Li2PrSb2 (lithium praseodymium antimonide) in P-3m1, No. 164; r²SCAN+rVV10; cell volume per atom: 27 Å³/atom
lithium molybdate in P-1, No. 2; PBEsol; cell volume per atom: 13 Å³/atom; vs measured: Li2MoO4 (R-3): volume 13.49 Å³/atom (150 K, diffraction)
potassium aluminum tungstate in P-3m1, No. 164; r²SCAN; cell volume per atom: 16 Å³/atom
NbSi2N4 in R3m, No. 160; r²SCAN; cell volume per atom: 11 Å³/atom
HgBO2 in P2_1/c, No. 14; r²SCAN+rVV10; cell volume per atom: 14 Å³/atom
Mg2Ni4PtO8 (magnesium nickel platinum oxide) in I4/mmm, No. 139; r²SCAN+U; cell volume per atom: 10 Å³/atom
Fe-Co-Ga compound Fe3Co2Ga in P-3m1, No. 164; r²SCAN; cell volume per atom: 12 Å³/atom
lithium aluminum telluride in Pna2_1, No. 33; r²SCAN; cell volume per atom: 30 Å³/atom
BaTh2Se5 (barium thorium selenide) in I4/mcm, No. 140; HSE06+D3; cell volume per atom: 27 Å³/atom
CrTiCl2F4 in C2/c, No. 15; r²SCAN+U; cell volume per atom: 20 Å³/atom
RbAgPd2F6 (rubidium silver palladium fluoride) in Pmn2_1, No. 31; r²SCAN; cell volume per atom: 15 Å³/atom
Cu2SiSe2S in Cc, No. 9; HSE06; cell volume per atom: 20 Å³/atom
Cu2CrSnS4 in I-42m; r²SCAN; cell volume per atom: 20 Å³/atom
yttrium(III) telluride in Immm, No. 71; r²SCAN; cell volume per atom: 32 Å³/atom
SrZn2As2 (strontium zinc arsenide) in P-3m1, No. 164; HSE06; cell volume per atom: 23 Å³/atom
CsCl-type ReAl; r²SCAN; cell volume per atom: 14 Å³/atom